Computed values

crystal  space group  system  experimental value  functional  remark  volume per atom [A^3/atom]
MgGe₂  I4/mmm  -  -  PET-MAD-S 1.6 (machine-learned potential)  -  19.1
ScZr₂NbC₄  Cmmm  -  -  PBEsol  -  12.1
eta-AuSn₄  Ccce  uniaxially strained by +3% along [010]  unstrained AuSn4 (Aea2): volume 24.84 Å³/atom (diffraction)  LDA  -  24.8
Mn₃NbFe₂  P4/mmm  -  -  SevenNet-0 (machine-learned potential)  doubtful: it relaxed to a cell whose proportions differ from the given one's by over 8%  12.2
aluminium  -  under 5 GPa  Al (Fm-3m) at ambient pressure: volume 16.41 Å³/atom (diffraction)  SevenNet-0 (machine-learned potential)  -  15.6
YNi₂Zn  Pmma  -  -  PET-OMat-S (machine-learned potential)  -  16.1
CaNi₂GeSi  P4/nmm  -  -  r2SCAN  -  15.5
CN  Pnnm  under 16 GPa  -  HSE06  -  5.8